First-principles data

B20 NiSi (001) surface, 8.9 Å film by DFT-PBEsol → γ_surf 1.07 J/m2
HfZrP2Cl2 (Pm) by DFT-PBE (remark: doubtful: it includes the strain energy of another functional's geometry) → formation energy from the elements -1.17 eV per atom
Ta2NbCN2 (Amm2) by PET-OMAD-S (machine-learned potential) → average volume per atom 11.5 A^3/atom
w-BN (11-20) surface (P63mc), 6.4 Å film by DFT (r2SCAN) → computed minimum vertical band gap 4.625 eV; vs expt.: BN (hexagonal (layered), P63/mmc): smallest direct gap = 6.42 eV (film, 300 K, photocurrent excitation spectroscopy)
SiO2 (010) surface (Cc), 4.4 Å film by DFT (LDA) → ionisation energy 8.57 eV; vs expt.: SiO2 (amorphous): ionisation energy = 9.4 eV
RuCuAl4 (I422), (100) surface, 8.9 Å film by DFT-PBEsol → electronic density of states near the Fermi level (within about 0.2 eV) 0.550 states/eV per atom
BiScSeTe2, neutral missing bismuth atom in a sheet, 20-atom cell by revTPSS (remark: doubtful) → workfunction 5.38 eV
TaP (P-6m2), (11-20) surface, 6.6 Å film by DFT (r2SCAN) (remark: doubtful) → electronic density of states near the Fermi level (within about 0.2 eV) 0.391 states/eV per atom